{"compound": "monoclinic AsS2", "space_group": "C2/m", "system": "on the lattice of SbS2", "method": "rVV10", "remark": "without LO-TO splitting", "highest Γ-point phonon frequency [1/cm]": 444}
{"compound": "orthorhombic Nb-V-Rh-Sn compound NbVRh4Sn2", "space_group": "Cmmm", "method": "HSE06", "remark": "not the ground state", "alloy formation enthalpy from the I4/mmm parent compounds VRh2Sn and NbRh2Sn [meV per atom]": -34.57, "νH": 0.302, "longitudinal sound velocity vl (polycrystalline) [km/s]": 5.654, "aggregate shear-wave velocity VS [km/s]": 3.011, "Debye temperature from elastic constants [K]": 401.1}
{"compound": "Ta2SiC", "space_group": "R-3m", "system": "on the lattice of Ta2GaC", "method": "PBEsol", "theoretical VBM–CBM gap [eV]": 0.00}
{"compound": "monoclinic barium yttrium lutetium oxide (Ba4Y3LuO10)", "space_group": "Cm", "system": "-3% biaxial strain in the (010) plane, other dimensions held", "method": "PBEsol", "total (electronic + ionic) dielectric constant": 15.0}
{"compound": "tetragonal zirconium tungsten boride (ZrW2B2)", "space_group": "I4/mmm", "method": "PBEsol", "lowest q = 0 optical phonon frequency ν_opt (minus sign if imaginary) [1/cm]": 144.4}
{"compound": "wurtzite ZnS", "space_group": "P63mc", "system": "+2.25% uniaxial strain along [1-100]", "method": "PET-OMat-S (machine-learned potential)", "elastic strain energy [meV per atom]": 3.006, "uniaxial stress (tension positive) [GPa]": 2.067}
{"compound": "wurtzite cadmium(II) selenide", "space_group": "P63mc", "system": "-0.5% biaxial strain in the (0001) plane", "method": "optB86b-vdW", "cell volume per atom [Å³/atom]": 28.9, "observed": "unstrained CdSe (P63mc): volume 28.05 Å³/atom (diffraction)"}
{"compound": "trigonal TiP2O6F2", "space_group": "P-3", "method": "rVV10", "C33 [GPa]": 27.66, "C44 [GPa]": 20.41}
{"compound": "trigonal Hf4ZrS9Te", "space_group": "P3m1", "method": "SCAN+rVV10", "density of states within about 0.4 eV of the Fermi energy [states/eV per atom]": 0.181}
{"compound": "orthorhombic hafnium monosilicide", "space_group": "Cmcm", "method": "MACE-MPA-0 (machine-learned potential)", "cell volume per atom [Å³/atom]": 17.1, "observed": "HfSi (Pnma): volume 16.97 Å³/atom (diffraction)"}
{"compound": "rhombohedral Cd4S2SeTe", "space_group": "R3m", "method": "HSE06", "theoretical direct band gap [eV]": 0.778}
{"compound": "orthorhombic magnesium lead selenide (MgPbSe2)", "space_group": "Pmn21", "method": "SCAN+rVV10", "directionally averaged hole effective mass (harmonic mean) [m_0]": 0.565}
{"compound": "tetragonal gold gallium selenide (AuGaSe2)", "space_group": "P42/m", "system": "+1% biaxial strain in the (110) plane", "method": "PET-OMat-S (machine-learned potential)", "remark": "without LO-TO splitting", "highest Γ-point phonon frequency [1/cm]": 268}
{"compound": "tetragonal Hg2BC2", "space_group": "I4/mmm", "method": "optB88-vdW", "theoretical VBM–CBM gap [eV]": 0.00}
{"compound": "hexagonal lanthanum aluminum silicide (LaAlSi)", "space_group": "P-6m2", "method": "PBEsol", "remark": "without LO-TO splitting", "highest Γ-point phonon frequency [1/cm]": 418, "observed": "LaAlSi (body-centered tetragonal, LaPtGe-type, I41md): highest zone-centre phonon 422 cm⁻¹ (single crystal, 300 K, polarized Raman spectroscopy)"}
{"compound": "In3GaAs3Sb", "space_group": "R3m", "method": "MACE-MPA-0 (machine-learned potential)", "compression modulus [GPa]": 50}
{"compound": "orthorhombic Ti-Ir compound TiIr", "space_group": "Cmmm", "method": "AM05", "cell volume per atom [Å³/atom]": 14.5, "observed": "TiIr (P4/mmm): volume 14.74 Å³/atom (diffraction)"}
{"compound": "tetragonal Li2AgAsS4", "space_group": "I-42m", "method": "r²SCAN", "lattice parameter a [Å]": 5.655, "length of lattice vector c [Å]": 10.43, "mass per unit volume [g/cm3]": 3.236, "mean NN distance [Å]": 2.289}
{"compound": "TeAsBr", "space_group": "P63mc", "system": "on the lattice of TeAsCl", "method": "MACE-MPA-0+D3(BJ) (machine-learned potential)", "lowest q = 0 optical phonon frequency ν_opt (minus sign if imaginary) [1/cm]": 30.29}
{"compound": "Sr3VPO8", "space_group": "R3m", "system": "at 2.5 GPa", "method": "r²SCAN", "cell volume per atom [Å³/atom]": 13.1}
{"compound": "tetragonal Mo-Pt-Ni compound MoPt2Ni", "space_group": "P4/mmm", "method": "r²SCAN", "remark": "without LO-TO splitting", "highest Γ-point phonon frequency [1/cm]": 193}
{"compound": "tetragonal BSi2As", "space_group": "I-42d", "system": "+1.5% biaxial strain in the (001) plane", "method": "PBEsol", "remark": "without LO-TO splitting", "highest Γ-point phonon frequency [1/cm]": 727}
{"compound": "trigonal beryllium cadmium telluride (BeCd2Te3)", "space_group": "P3m1", "method": "PBEsol", "remark": "doubtful", "average ε∞": 8.482, "n_avg (long-wavelength limit, mean over directions)": 2.913}
{"compound": "tetragonal manganese nickel tin nitride (Mn5NiSn2N2)", "space_group": "I4/mmm", "method": "PBEsol", "remark": "doubtful", "compression modulus [GPa]": 140}